## Bi₃S₃O₂ [#139]
HSE06+D3(BJ) results
formation energy: -0.82 eV/atom

## Rh₂CdHg₃ [#65]
HSE06 results
density of states within about 0.2 eV of the Fermi level: 0.258 states/eV per atom

## Ti₁₀CdIn [#12], -3% [100] uniaxial strain
HSE06 results
volume: 17.6 Å³/atom

## AgCuSb [#216]
HSE06 results
formation energy: 0.01 eV/atom

## Hf₂MnRh [#123], -0.8% [110] uniaxial strain
SevenNet-l3i5 (machine-learned potential) results
volume: 16.9 Å³/atom

## MgZn₃S₄ [#215], (001)-plane biaxial strain: -3%
M06-HF results
calculated smallest direct gap: 8.495 eV
lab value: Zn0.75Mg0.25S (alloy, P63mc): band gap = 3.95 eV (film, 300 K, optical transmission)

## FeGa [Pm-3m]
mTASK results
calculated band gap: 0.00 eV

## BeO [P42/mnm], +3% uniaxial strain along [100]
r2SCAN results
static dielectric constant: 6.9
lab value: unstrained BeO (wurtzite, P63mc): static permittivity = 6.5 (293 K, at 1 MHz)

## Ag3PO4 [P-3m1], -0.5% uniaxial strain along [11-20]
r2SCAN+D4 results
calculated smallest direct gap: 1.151 eV

## Hf3InN [Pm-3m], on the lattice of Ti3InN
HSE06 results
lowest optical phonon at the zone centre (negative if imaginary): -45.06 cm⁻¹

## Nb₃WS₈ [#166]
BEEF-vdW results
formation energy: -0.92 eV/atom

## RhMn [#221]
MACE-MPA-0 (machine-learned potential) results
volume: 14.2 Å³/atom
lab value: volume = 14.20 Å³/atom (diffraction)

## TaCrSiC₃ [#156]
PBEsol results
formation energy: 0.19 eV/atom

## MgCd₂HgSSe₃ [#6]
LDA results
hole mass (harmonic mean over directions): 0.210 m_e
shear modulus (Hill average): 14.09 GPa
Young's modulus (Hill average): 39.29 GPa
highest zone-centre vibration of the computed cell: 335.0 cm⁻¹
energy of mixing from Cd3HgSSe3 and Mg3HgSSe3 in the Amm2 structure: -3.027 meV/atom
Poisson's ratio (Hill average): 0.395

## HfV₂In₄ [#139]
r2SCAN results
remark: without LO-TO splitting
highest zone-center phonon frequency: 263 cm-1

## Ba₂ZrGeO₆ [#123]
AM05 results
calculated band gap: 1.78 eV